Q: What does r2SCAN-L give for orthorhombic Ta2HfAl9 (Fmmm)?
A: The formation energy is -0.37 eV/atom.

Q: What does HSE06 give for triclinic CuPbAsO4 (P-1)?
A: The computed smallest direct gap is 3.403 eV.

Task: estimate the PBEsol result for rhombohedral TeSeO6 (R-3) (+2.4% uniaxial strain along [0001]) (remark: doubtful).
Answer: static dielectric constant 20.6

Task: estimate the PBEsol result for rhombohedral Sc2Cu3In2 (R-3m) (remark: without LO-TO splitting).
Answer: highest zone-center phonon 238 cm-1

Task: estimate the PBEsol result for beta-PbF2.
Answer: volume 17.1 Å³/atom
In experiments on it, the volume is 17.46 Å³/atom (diffraction).

Q: What does LAK give for rhombohedral TiNbMo3 (R3m)?
A: The density of states within about 0.2 eV of the Fermi level is 0.694 states/eV per atom.

Q: What does MACE-MPA-0 (machine-learned potential) give for monoclinic CsNaLi2Sn2S4 (Cm)?
A: The bulk modulus is 14 GPa.

Task: estimate the r2SCAN+D3(BJ) result for SnSe2 (R-3m).
Answer: lattice constant a 3.823 Å, lattice constant c 19.00 Å, density 5.730 g/cm³, mean distance to the nearest neighbour 2.710 Å and mean distance from Sn to its 6 nearest neighbours 2.710 Å
As measured, SnSe2 (trigonal, P-3m1) has a density of 6.01 g/cm³.

Q: What does PBEsol give for trigonal In3Al3Sb2As4 (P3m1)?
A: The formation energy is -0.20 eV/atom.

Q: What does LDA give for ReO3-type CaHfF6?
A: The formation energy is -4.05 eV/atom.

Q: What does r2SCAN+rVV10 give for TiVCo2Sb2 (P-4m2)?
A: The density of states within about 0.2 eV of the Fermi level is 0.421 states/eV per atom, the spin polarisation near the Fermi level is 98.33 % and the largest spin moment on one atom is 1.558 μB.

Task: estimate the PBEsol result for trigonal Ac2NOBr (P3m1).
Answer: volume 23.8 Å³/atom

Q: What does r²SCAN give for TiNbAl2 (P4/mmm)?
A: The volume is 16.3 Å³/atom.

Task: estimate the PBEsol result for rhombohedral CdSiCl6 (R-3).
Answer: static dielectric constant 12.1

Task: estimate the PET-OMat-S (machine-learned potential) result for ZrW2C (P63/mmc).
Answer: bulk modulus 197 GPa

Q: What does PBEsol give for Zn3HgW2O8 (P1)?
A: The electron effective mass is 0.60 m_e.

Task: estimate the LDA result for trigonal Nb2Ru (P-3m1).
Answer: density of states within about 0.2 eV of the Fermi level 0.511 states/eV per atom

Task: estimate the PBEsol result for TiCrNiAl (F-43m).
Answer: volume 12.8 Å³/atom

Q: What does PBEsol give for Ag4TiSe4 (I-42m)?
A: The computed smallest direct gap is 1.459 eV.

Task: estimate the N12 result for AlB2-type VB2 (P6/mmm) (-1.5% uniaxial strain along [0001]) (remark: without LO-TO splitting).
Answer: highest zone-center phonon 910 cm-1

Q: What does HSE06 give for KLiGeF6 (P312)?
A: The computed smallest direct gap is 8.919 eV.

Q: What does r²SCAN give for monoclinic AlNbO4 (P21/c)?
A: The lowest optical phonon at the zone centre (negative if imaginary) is -73.96 cm⁻¹, the mean electronic relative permittivity is 4.883 and the long-wavelength refractive index (mean over directions) is 2.210.

Task: estimate the MS2 result for cubic Cs2CuInCl6 (Fm-3m).
Answer: density of states within about 0.2 eV of the Fermi level 0.207 states/eV per atom

Task: estimate the PBEsol result for hexagonal RbZnSb (P63/mmc).
Answer: lowest optical phonon at the zone centre (negative if imaginary) 37.11 cm⁻¹